## Cs2SnHgBr6 (space group Fm-3m)
r²SCAN results
remark: doubtful: the k-mesh, or the interpolation on it, may be too coarse
unit-cell parameter a: 11.37 angstrom

## MgV2O5 (space group Cmcm)
r²SCAN results
unit-cell parameter a: 3.666 angstrom
b: 10.01 angstrom
unit cell dimension c: 10.99 angstrom
observed: a = 3.692 Å (X-ray diffraction, on the paper's own axes)

## SrIrCoB2 (space group I-4m2)
PET-OMat-S (machine-learned potential) results
E_form: -0.4 eV/atom

## Ag (space group Fm-3m), (311) facet, 15.9 Å thick
HISS results
workfunction: 4.0 eV
observed: Ag (Fm-3m): work function 4.3 eV (approximate)